DFT results

TiIrAl3 (P3m1)
functional: r2SCAN-L
density of states within about 0.2 eV of the Fermi energy: 0.587 states/eV per atom

Zn3CoN (P4/mmm)
functional: DFT (PBEsol)
bulk modulus B0: 130 GPa

Cu4Zn2Si2Se7S (Pm)
functional: HSE06 hybrid DFT
highest Gamma-point phonon wavenumber of the calculated cell: 475.2 cm-1
enthalpy of mixing ΔH_mix from the Pmn21 end members Cu2ZnSiS4 and Cu2ZnSiSe4: 0.184 meV atom⁻¹

TaTi3Si2Ge2 (Pmmm)
functional: DFT (PBEsol)
formation energy per atom: -0.5 eV/atom

Nb4Au (C2/m)
functional: r2SCAN meta-GGA
volume per atom: 18 Å³/atom

Ti4Ag (I4/mmm)
functional: SevenNet-l3i5 (machine-learned potential)
remark: without LO-TO splitting
highest optical phonon frequency at Γ: 225 cm-1

MgZn3Se2Te2 (C2)
functional: HSE06 hybrid DFT
calculated VBM–CBM gap: 2.4 eV

rhombohedral potassium niobate (R3m), (11-20) plane strained biaxially by -1%
functional: GW (G0W0@HSE06)
calculated smallest valence-to-conduction band gap at the same k-point: 4.936 eV

GaBAsSb (P3m1)
functional: PET-MAD-S 1.6 (machine-learned potential)
bulk modulus B0: 75 GPa

MnZnTe2 (P-4m2)
functional: rVV10
highest Gamma-point phonon wavenumber of the calculated cell: 212.6 cm-1
largest atomic spin magnetic moment: 3.882 μ_B

RbLuO2 (P6_3/mmc)
functional: r2SCAN meta-GGA
volume per atom: 16 Å³/atom
lab value: RbLuO2 (R-3m): volume = 15.98 Å³/atom (diffraction)

MgSn2Bi2 (Cmc21), on the lattice of MgSn2Sb2
functional: DFT (PBEsol)
lowest Γ-point phonon frequency excluding acoustic modes (imaginary reported as negative): 18.95 cm-1

InAl4AsSb4 (R3m), +0.75% [11-20] uniaxial strain
functional: DFT (PBEsol)
ΔE vs. the undeformed cell: 0.325 meV atom⁻¹
uniaxial stress (tension positive): 0.497 GPa

Ag3CuAl6 (P-3m1)
functional: SevenNet-l3i5 (machine-learned potential)
lowest Γ-point phonon frequency excluding acoustic modes (imaginary reported as negative): 25.34 cm-1

A15 Ta3Au
functional: HSE12
volume per atom: 18 Å³/atom
lab value: volume = 17.78 Å³/atom (diffraction)

Au2ZnSnSeTe3 (Cm)
functional: vdW-DF2
volume per atom: 35 Å³/atom

GaAlPSb (Pmm2)
functional: BLYP
remark: doubtful: the gap is so narrow that the bands may be inverted
mh* (harmonic average over directions): 0.080 m0

trichromium silicide (Pm-3n)
functional: HSE06 hybrid DFT
volume per atom: 11 Å³/atom
lab value: volume = 11.81 Å³/atom (diffraction)

KNaTl2Br4 (P2/m)
functional: r2SCAN meta-GGA
effective mass of electrons: 0.65 m0

Ba2SrCaTe4 (Cmmm)
functional: PBEsol+D3(BJ)-ATM
mh* (harmonic average over directions): 0.323 m0
Hill-averaged shear modulus GH: 21.37 GPa
Young's modulus (Voigt–Reuss–Hill average): 54.03 GPa
highest Gamma-point phonon wavenumber of the calculated cell: 163.8 cm-1
enthalpy of mixing ΔH_mix from the Cmmm end members Ba3CaTe4 and Sr3CaTe4: 29.66 meV atom⁻¹
VRH Poisson's ratio: 0.264

HfGeSe4 (I4_1/a)
functional: DFT (PBEsol)
stiffness matrix element C33: 132.3 GPa
stiffness matrix element C44: 22.91 GPa
VRH Poisson's ratio: 0.349
longitudinal wave velocity of the polycrystalline aggregate: 4.057 km/s
shear sound speed (polycrystalline): 1.953 km/s
θD from elastic constants: 232.4 K

Mg6Rh2Pd (P-3m1)
functional: HSE06 hybrid DFT
density of states within about 0.2 eV of the Fermi energy: 0.196 states/eV per atom

Ba2SrIn2 (P-3m1)
functional: DFT (PBEsol)
density of states within about 0.2 eV of the Fermi energy: 0.761 states/eV per atom
Hill-averaged shear modulus GH: 7.83 GPa
Young's modulus (Voigt–Reuss–Hill average): 20.56 GPa
stiffness matrix element C11: 28.58 GPa
stiffness matrix element C12: 18.29 GPa
stiffness matrix element C13: 8.23 GPa

PbZnS2 (Pmn2_1), constrained to the HgZnS2 lattice
functional: r2SCAN meta-GGA
mean nearest-neighbour (NN) spacing: 2.380 Å
average distance from the Pb site to its 4 nearest neighbors: 2.840 Å

Na2AgScCl6 (R-3)
functional: DFT (PBEsol)
bulk modulus B0: 32 GPa

TeAsCl (P63mc)
functional: DD-r2SCANH
calculated VBM–CBM gap: 1.8 eV

IrRu2 (Immm)
functional: DFT-LDA
density of states within about 0.2 eV of the Fermi energy: 0.950 states/eV per atom
⟨vF⟩: 5.731 10⁵ m/s

In3YSb2Te6 (Cm)
functional: HSE06 hybrid DFT
effective mass of electrons: 0.21 m0

IrAg2CuAl4 (P3m1)
functional: rev-vdW-DF2
density of states within about 0.2 eV of the Fermi energy: 0.233 states/eV per atom

KYSSe (R3m)
functional: HSE06+BSE
EB of the lowest-lying direct exciton: 0.539 eV
energy of the lowest optically active exciton: 3.206 eV
n_BSE(589 nm): 2.527

L21 MnCo2Sn, (001) plane strained biaxially by +1.5%
functional: PET-OMat-S (machine-learned potential)
volume per atom: 14 Å³/atom
lab value: unstrained MnCo2Sn (Fm-3m): volume = 13.57 Å³/atom (diffraction)

Rb2K2SrCa3Sb4 (Fmm2)
functional: PET-OMat-S (machine-learned potential)
volume per atom: 42 Å³/atom